DFT results

1. ordered Si<sub>1.5</sub>Ge<sub>1.5</sub>N<sub>4</sub> (R-3m, no. 166): DFT-PBEsol density 5.412 g/cm³, mean distance to the nearest neighbour 1.884 Å, lattice constant a 5.633 Å, lattice constant c 13.88 Å, mean distance from Si to its 4 nearest neighbours 1.890 Å, mean distance from Ge to its 4 nearest neighbours 1.905 Å
2. ordered BaSe<sub>0.75</sub>S<sub>1.25</sub> (P1, no. 1), Cl on the S site (Cl<sub>S</sub>) (site 4 of 5), 1 in 15: DFT-r2SCAN lattice constant a 4.860 Å, lattice constant b 9.224 Å, lattice constant c 9.564 Å, mean distance from the doped site to its nearest neighbour 2.879 Å, change in volume per atom -0.025 %
3. Na<sub>3</sub>AuO (Pm-3m, no. 221): DFT-PBEsol lattice constant a 4.548 Å, density 4.976 g/cm³, mean distance to the nearest neighbour 2.462 Å, mean distance from Au to its 12 nearest neighbours 3.216 Å
4. L11 NiCu (R-3m, no. 166), neutral Cu vacancy (V<sub>Cu</sub>), 32-atom cell: WC (remark: doubtful) density of states within about 0.4 eV of the Fermi level 0.987 states/eV per atom
5. ordered Na<sub>0.75</sub>Li<sub>0.25</sub>F (Pm-3m, no. 221): DFT-PBE mean electronic relative permittivity 1.898, long-wavelength refractive index (mean over directions) 1.378, birefringence (extraordinary less ordinary index) 0.000
6. In<sub>2</sub>Ga<sub>3</sub>AlAs<sub>6</sub> (Cm, no. 8), neutral Ga-on-In antisite defect (Ga<sub>In</sub>) (site 1 of 2), 36-atom cell, from the pure elements: DFT-PBEsol defect formation energy -0.33 eV
7. wurtzite CdS (P6<sub>3</sub>mc, no. 186): PET-OMat-S+D3(BJ) (machine-learned potential) volume 25.2 Å³ per atom [experiment: volume 25.12 Å³/atom (diffraction)]
8. ordered Mg<sub>0.375</sub>Zn<sub>0.625</sub>S (Pm, no. 6): DFT (LDA) mean distance from Zn to its 4 nearest neighbours 2.318 Å
9. Ta<sub>2</sub>O<sub>5</sub> (Cmmm, no. 65), (010) surface plane, 19.7 Å film: SCAN computed band gap 1.32 eV [experiment: bulk Ta2O5 (phase not stated): band gap 4.0 eV (approximate)]
10. ordered In<sub>0.25</sub>Ga<sub>0.75</sub>P<sub>0.75</sub>As<sub>0.25</sub> (P3m1, no. 156), neutral Ga-on-As antisite defect (Ga<sub>As</sub>), 32-atom cell, from the pure elements: DFT (LDA) (remark: doubtful: it includes the strain energy of another functional's geometry) defect formation energy 1.55 eV
11. bridgmanite (MgSiO3) (Pnma), (100) surface, 4.9 Å film: DFT-PBEsol surface energy 1.32 J/m²
12. ordered GaTe<sub>0.125</sub>Se<sub>0.875</sub> (P3m1, no. 156), neutral Se vacancy (V<sub>Se</sub>) (site 1 of 7), 48-atom cell, from the pure elements: SevenNet-0+D3(BJ) (machine-learned potential) defect formation energy 2.38 eV
13. CdZn4O5 (Cm), neutral O vacancy (site 2 of 5), 30-atom cell, from the pure elements: MACE-MPA-0 (machine-learned potential) defect formation energy 3.86 eV
14. ZnCdO2 (P4/mmm), (110) surface, 9.0 Å film: DFT-PBEsol surface energy 0.51 J/m²
15. GeSi<sub>2</sub>N<sub>4</sub> (P2<sub>1</sub>/m, no. 11): HSE06@PBE computed smallest direct gap 5.238 eV
16. ZrSn<sub>2</sub>S<sub>6</sub> (C2/m, no. 12), 2D form, 1 layer: r2SCAN+D3(BJ) ionization potential 6.97 eV